Computed values

Within HSE06, an atomically thin sheet of tetradymite-type Sb2SeTe2 (layer count 1) is found to have a CBM depth below vacuum of 4.10 eV.
Within PBEsol, the (111) surface of L12 MnPt3 (space group Pm-3m) (4.5 Å film) is found to have an average nearest-neighbor distance of 2.694 Å, a separation of the film's two opposite outermost atomic planes of 2.267 Å and a minimum interatomic distance of 2.685 Å.
A neutral vacancy on the Hf sublattice (V_Hf) in HfPtSi (space group F-43m) (pure-element reservoirs, 24-atom supercell) was studied in LDA, where its defect formation energy equals 5.62 eV.
PtNiGe2 (space group Pmn21) was studied in PET-OMat-S (machine-learned potential), where its volume equals 15.5 Å^3/atom.
The (11-20) surface of Cd4HgTe5 (space group R3m) (6.9 Å film) was studied in PW91, where its calculated bandgap energy equals 1.57 eV. In experiments on bulk Cd4HgTe5 (alloy, F-43m), the band gap is 1.05 eV (300 K, optical transmission).
Co2Ta5NbS12 (space group P321) was studied in PBEsol, where its volume equals 16.0 Å^3/atom.
Fe4Co(100) (space group C2/m) (film thickness 10.4 Å) was studied in PBEsol (remark: doubtful), where its E_vac − EF equals 4.69 eV.
Fe3Co3IrIn (space group Pmmm) was studied in PBEsol, where its mean Co–neighbor distance (8 nearest neighbors) equals 2.528 Å.
A (111) film of Ti (about 14 Å thick, with Nb for the outermost Ti) was studied in PBE, where its density of electronic states g(E) within roughly 0.2 eV on either side of the Fermi level equals 1.680 states/eV per atom.
Cs2PtCl3Br3 (space group R3m) was studied in PBE, where its Hill-averaged shear modulus GH equals 4.61 GPa, its isotropic Young's modulus in the Voigt–Reuss–Hill (VRH) scheme equals 11.66 GPa, its elastic stiffness c11 equals 14.82 GPa, its elastic stiffness c12 equals 5.26 GPa, its elastic stiffness c13 equals 4.80 GPa and its elastic stiffness c33 equals 15.14 GPa.
Within LDA, L12 MgAg3(111) (film thickness 9.4 Å) (remark: doubtful) is found to have a density of electronic states g(E) within roughly 0.2 eV on either side of the Fermi level of 0.463 states/eV per atom.
marcasite-type OsP2(010) (film thickness 17.7 Å) was studied in HSE06, where its calculated bandgap energy equals 1.28 eV. In experiments on bulk OsP2 (Pnnm), the band gap is 1.2 eV (powder, 300 K, optical reflectance).
GeSi3 (space group R3m) was studied in GFN1-xTB (tight binding), where its calculated max. energy gap near EF equals 0.327 eV and its calculated energy gap between occupied and unoccupied states equals 0.327 eV.
Within PBEsol, an atomically thin sheet of PtSeTe (space group P3m1) (layer count 1) (remark: doubtful) is found to have a valence band maximum below the vacuum level of 5.59 eV.
Within PBE+D3(BJ), BaO10 (space group P4/mcc) is found to have an E_f of -0.46 eV per atom.
NiS2(001) (space group Pnma) (film thickness 5.5 Å) was studied in WC, where its density of electronic states g(E) within roughly 0.2 eV on either side of the Fermi level equals 0.637 states/eV per atom.
A Ta substitutional on Ti (Ta_Ti) in CrTiN2 (space group R-3m) (1-in-7 replacement) was studied in WC, where its density of electronic states g(E) within roughly 0.4 eV on either side of the Fermi level equals 0.375 states/eV per atom, its DOS spin polarization near EF equals -22.31 %, its total spin magnetic moment of the cell equals 13.94 μB and its largest atomic spin magnetic moment equals 2.317 μB.
Within HSE06@PBE, Ca3BN3(110) (space group P4/mmm) (film thickness 5.0 Å) is found to have a calculated min. direct gap of 1.855 eV.
The (010) surface of TaNbP2 (space group Pc) (14.1 Å film) was studied in r²SCAN, where its surface energy γ equals 2.42 J m-2.
Li2TaNbO6 (space group R3) was studied in PBEsol, where its ρ equals 6.065 g/cm^3, its average nearest-neighbor distance equals 1.928 Å, its length of lattice vector a equals 5.136 Å, its cell parameter along the c axis equals 13.79 Å, its mean Ta–neighbor distance (6 nearest neighbors) equals 1.993 Å and its mean Nb–neighbor distance (6 nearest neighbors) equals 1.993 Å.
The (11-20) surface of HgZnTe2 (space group R3m) (6.7 Å film) was studied in PBEsol, where its valence band maximum below the vacuum level equals 5.08 eV.
The (11-20) surface of L11 PtCu (space group R-3m) (6.8 Å film) was studied in PBEsol, where its E_vac − EF equals 4.74 eV.
Within rSCAN, a S substitutional on N (S_N) (site 1 of 4) in Mg2GeSiN4 (space group Pc) (6.25% S doping) is found to have a calculated max. energy gap near EF of 3.664 eV and a calculated energy gap between occupied and unoccupied states of 0.000 eV.
ZrTiSn2(100) (space group Pmn21) (film thickness 8.5 Å) was studied in PBE, where its calculated bandgap energy equals 0.00 eV.